* Al8N2As4SbP (space group Fmm2): PBEsol cell volume per atom 19 Å³ per atom
* YZnSiN3 (space group Cc): r2SCAN cell volume per atom 12 Å³ per atom
* sodium chloride (NaCl) (space group I4/mmm): PBE cell volume per atom 23 Å³ per atom; vs expt.: NaCl (Fm-3m): volume 21.99 Å³/atom (293 K, diffraction)
* silver iron arsenide (AgFeAs) (space group P4/nmm): PBE cell volume per atom 16 Å³ per atom
* In2GaAl2As5 (space group Cm): PBEsol cell volume per atom 25 Å³ per atom
* Sn2GeSiO8 (space group C2): MACE-MPA-0 (machine-learned potential) cell volume per atom 18 Å³ per atom
* manganese nickel oxide (Mn2NiO3) (space group P-3m1): PBEsol cell volume per atom 10 Å³ per atom
* cesium silver oxide (Cs3AgO) (space group P63/mmc): MACE-MPA-0 (machine-learned potential) cell volume per atom 42 Å³ per atom
* intermetallic InAl2 (space group P-3m1): PBE cell volume per atom 20 Å³ per atom
* CdMgZn2S3Se (space group Cm): r²SCAN+rVV10 cell volume per atom 22 Å³ per atom
* α-cristobalite SiO2 (space group P41212): non-SCC DFTB (tight binding) cell volume per atom 14 Å³ per atom; vs expt.: volume 14.36 Å³/atom (301 K, diffraction)
* pyrite-type RuSe2: PBEsol cell volume per atom 17 Å³ per atom; vs expt.: volume 17.41 Å³/atom (diffraction)
* Pb2STe (space group R-3m): PBEsol cell volume per atom 29 Å³ per atom
* Li4Cd2SiGeO8 (space group C2): PBE cell volume per atom 12 Å³ per atom
* spinel Ge3N4: r²SCAN+D3(BJ)-ATM cell volume per atom 10 Å³ per atom
* Ti2CN (space group R-3m): PET-MAD-S 1.6 (machine-learned potential) cell volume per atom 10 Å³ per atom
* V2NbBC2 (space group P3m1): PBE cell volume per atom 10 Å³ per atom
* hcp Cd (space group P63/mmc): r2SCAN cell volume per atom 22 Å³ per atom; vs expt.: volume 21.59 Å³/atom (diffraction)
* barium strontium hafnium oxide (BaSrHf2O6) (space group Cmmm): r2SCAN cell volume per atom 14 Å³ per atom
* aluminum indium nitride (AlIn3N4) (space group Pm-3m): PBEsol cell volume per atom 12 Å³ per atom
* MgZnSiO4 (space group Imma): MACE-MPA-0 (machine-learned potential) cell volume per atom 10 Å³ per atom
* rock salt SrO: LDA cell volume per atom 16 Å³ per atom; vs expt.: volume 17.01 Å³/atom (diffraction)
* TaNbTe8 (space group P422): PET-OMat-S (machine-learned potential) cell volume per atom 30 Å³ per atom
* HfGeTi2O8 (space group I-4m2): PBEsol cell volume per atom 12 Å³ per atom